First-principles data

A neutral missing F atom in ReRb2FCl5 (I4mm) (36-atom supercell) was studied in DD-r²SCANH (remark: doubtful: the result may have an error that comes from the set-up or the analysis), where its largest atomic spin magnetic moment equals 2.743 Bohr magnetons.

Within r2SCAN, the Mn-Sn compound MnSn2 (I4/mcm) is found to have a largest atomic spin magnetic moment of 3.771 Bohr magnetons. In experiments on it, the ordered moment is 2.33 μB (tetragonal, for Mn, 4.2 K).

CuGeO3 (010) (P2_1/c) (6.8-Å-thick slab) was studied in PBEsol, where its largest atomic spin magnetic moment equals 0.575 Bohr magnetons.

A (10-11) slab of scandium rhenium oxide Sc6ReO12 (R-3) (11.7-Å-thick slab) was studied in PBEsol, where its largest atomic spin magnetic moment equals 0.450 Bohr magnetons.

Within HSE06, a (001) slab of zinc vanadium oxide ZnVO3 (Pnma) (5.0-Å-thick slab) is found to have a largest atomic spin magnetic moment of 0.792 Bohr magnetons.

Within HSE06, a (11-20) slab of francium chromium selenide FrCrSe2 (R-3m) (3.9-Å-thick slab) is found to have a largest atomic spin magnetic moment of 3.349 Bohr magnetons.

TiVRhGa (F-43m) was studied in r²SCAN+D3(BJ)-ATM, where its largest atomic spin magnetic moment equals 2.414 Bohr magnetons.

Within PBEsol, a neutral missing O atom (site 2 of 3) in barium uranium oxide BaUO4 (Pbcm) (24-atom supercell) (remark: doubtful) is found to have a largest atomic spin magnetic moment of 0.396 Bohr magnetons.

Within HSE06, UNCl (P4/nmm) is found to have a largest atomic spin magnetic moment of 1.940 Bohr magnetons.

the Ti-Ag-Al compound Ti2AgAl3 (R-3m) was studied in MS-PBEl (remark: doubtful), where its largest atomic spin magnetic moment equals 0.641 Bohr magnetons.

Within MS-PBEl, the americium oxide AmO2 (Fm-3m) is found to have a largest atomic spin magnetic moment of 5.294 Bohr magnetons.

Within MS1, alpha-NiMoO4 (C2/m) is found to have a largest atomic spin magnetic moment of 1.668 Bohr magnetons. In the lab, it shows an ordered moment of 1.45 μB (for Ni, 1.5 K, neutron powder diffraction).

Within TM, ErSCl (Pmmn) is found to have a largest atomic spin magnetic moment of 2.862 Bohr magnetons.

Within HSE06, a (010) slab of titanium vanadium oxide TiVO4 (P2_1/m) (3.7-Å-thick slab) is found to have a largest atomic spin magnetic moment of 0.785 Bohr magnetons.

the rubidium manganese selenide Rb2Mn3Se4 (Ibam) was studied in PBEsol (remark: not the ground state), where its largest atomic spin magnetic moment equals 4.323 Bohr magnetons.

the strontium ruthenium iridium oxide Sr8RuIrO12 (R-3) was studied in BLYP, where its largest atomic spin magnetic moment equals 1.725 Bohr magnetons.